With DD-r2SCANH with spin-orbit coupling, we obtain for KI2O5F (Pc) an excess of the least direct gap over the band gap by DD-r2SCANH of 0.08 eV.
With DFT-r2SCAN, we obtain for LiInTe2 (P3m1) an electronic permittivity of 8.60.
With optB86b-vdW, we obtain for TmOI (P4/nmm) a volume of 22.8 Å³/atom. In the lab, it shows a volume of 23.22 Å³/atom (diffraction).
With r2SCAN+rVV10, we obtain for RbAg2CuTe2 (C2/m) a hole mass in the heaviest direction of 6.95 mₑ, a holes' distance to the next band at their edge of 0.19 eV, an electrons' least distance to the next band, among the states near their edge of 0.80 eV, a holes' least distance to the next band, among the states near their edge of 0.06 eV, a mean mass of the heavier carrier of 0.47 mₑ and a contrast between the electrons' and the holes' directions of 8.1.
Calculations on ZnB2O4 (C2, #5) (wavelength: 532) with at 532 nm, r2SCAN carried to HSE06's gap by Miller's rule yield a largest phase-matched effective d at 532 nm of 1.41 pm/V, a phase-matched d²/n³ at 532 nm of 0.38 pm²/V², a powder's d at 532 nm of 1.43 pm/V and a largest d for like polarisations at 532 nm of 2.14 pm/V.
With r2SCAN+rVV10, we obtain for MgTe (Fm-3m) a computed least direct gap of 2.88 eV. In experiments on MgTe (F-43m), the band gap is 3.67 eV (2 K).
Calculations on Rb2LiScF6 (Fm-3m, #225) with DFT-r2SCAN yield a volume of 14.3 Å³/atom.
With r2SCAN+rVV10, we obtain for La4H9 (I4/mmm) a spin polarisation of the current, negative for the minority spin of 0.0 %, a root-mean-square Fermi velocity of 4.21 10⁵ m/s, a lowest plasma frequency of any direction of 1.78 eV, a resistivity times mean free path of 28.6 10⁻¹⁶ Ω m², a resistivity times mean free path, along the best axis of 22.2 10⁻¹⁶ Ω m² and a resistivity times mean free path, along the worst axis of 67.3 10⁻¹⁶ Ω m².
With isotropic Eliashberg theory in PBEsol, we obtain for NaLi4 (R-3m, #166) a superconducting temperature by isotropic Eliashberg theory of 0.0 K.
Calculations on trirutile-type Li2MoF6 with harmonic phonons (r2SCAN+U, with PBEsol+U's Born charges) yield a lowest optical phonon at Γ (negative if imaginary) by r2SCAN+U of -872 cm⁻¹, a highest phonon at Γ without the LO shift by r2SCAN+U of 640 cm⁻¹, a lowest phonon among the waves that double the cell (negative if imaginary) by r2SCAN+U of -867 cm⁻¹, a most imaginary phonon (negative, or 0 if there is none) by r2SCAN+U of -872 cm⁻¹ and a top of the phonon spectrum by r2SCAN+U of 652 cm⁻¹.
Calculations on AgPbMgF5 (Pbcn, #60) with DFT-r2SCAN yield a magnetic moment of 0.00 μB/atom.
With DFT-HSE06, we obtain for K2Cd3Br8 (R-3m, #166) a computed least direct gap of 4.19 eV.
With DFT-r2SCAN, we obtain for AgVS2 (P-6m2) a volume of 17.5 Å³/atom.
Calculations on SbSeI (C2/m) with r2SCAN+rVV10 yield a static dielectric constant of 36.7.
With DFT-r2SCAN, we obtain for Hf8Pd7BeSn8 (F-43m, #216) a volume of 20.9 Å³/atom.
Calculations on layered perovskite K2MgF4 with r2SCAN+rVV10 yield a lowest optical vibration of 120 cm⁻¹, a highest vibration at Γ, with the longitudinal shift of 569 cm⁻¹, a total width of the hyperbolic ranges of 272 cm⁻¹ and a lowest polar vibration of 155 cm⁻¹.